Crystal & Symmetry & Case & experiment & Functional & Volume [Å³ per atom] \\
\hline
MoNbHf$_2$N$_4$ & No. 187 & (0001) in-plane biaxial strain of +0.5% & - & PET-OMAD-S (machine-learned potential) & 11 \\
CdGeSi₂O₇ & C2 & - & - & MACE-MPA-0 (machine-learned potential) & 11 \\
ordered Sn$_{0.25}$Si$_{0.75}$O$_2$ & No. 10 & - & - & CHGNet 0.3.0 (machine-learned potential) & 9 \\
ordered Li$_{0.5}$Na$_{1.5}$O & No. 166 & - & - & LDA & 17 \\
Pt$_3$TaS$_2$Se$_6$ & No. 6 & - & - & PBE+D3(BJ) & 20 \\
BC$_2$N & No. 17 & at 6 GPa & - & PBE & 6 \\
BaSrZr2S6 & P-6m2 & at 2 GPa & - & PBE & 24 \\
zinc-blende MnN & - & (110) in-plane biaxial strain of -1% & - & PET-OMat-S (machine-learned potential) & 10 \\
PbF$_2$ & No. 92 & - & PbF2 (Fm-3m): volume 18.02 Å³/atom (diffraction) & PBEsol & 18 \\
TaTiBa$_2$O$_6$ & No. 123 & uniaxially strained by +1.6% along [001] & - & revPBE & 14 \\
NbP & No. 109 & (110) in-plane biaxial strain of -3% & - & PBEsol & 15 \\
ordered Ta$_{0.5}$Nb$_{0.5}$N & No. 174 & - & - & PBEsol & 11 \\
Ni$_2$Co$_2$GeSi$_3$ & No. 6 & - & - & PBE & 12 \\
Nb & - & - & volume 18.56 Å³/atom (diffraction) & r²SCAN & 18 \\
PtCoSi$_4$ & No. 166 & - & - & PBEsol & 14 \\
wurtzite HgSe & P63mc & - & HgSe (F-43m): volume 28.07 Å³/atom (diffraction) & PBE & 31 \\
α-Pt$_2$Si & - & at 10 GPa & Pt2Si (I4/mmm) at ambient pressure: volume 15.49 Å³/atom (diffraction) & r²SCAN & 15 \\
Ga$_4$Mn & No. 229 & (001) in-plane biaxial strain of +1.2% & - & PET-OMat-S (machine-learned potential) & 18 \\
τ-AlMn & - & - & - & PBE & 13 \\
Ru$_2$YSi$_2$ & No. 139 & - & - & MACE-MPA-0 (machine-learned potential) & 17 \\
TeMoO$_6$ & No. 99 & - & - & PET-OMAD-S (machine-learned potential) & 14 \\
GaLiCl$_4$ & No. 12 & uniaxially strained by -3% along [010] & - & PET-OMat-S+D3(BJ) (machine-learned potential) & 21 \\
L12 Au$_3$Ni & - & uniaxially strained by +1.5% along [110] & - & EAM (force field) & 16 \\
AlB2-type CaSi2 & P6/mmm & - & CaSi2 (P-3m1): volume 22.25 Å³/atom (diffraction) & r²SCAN & 20 \\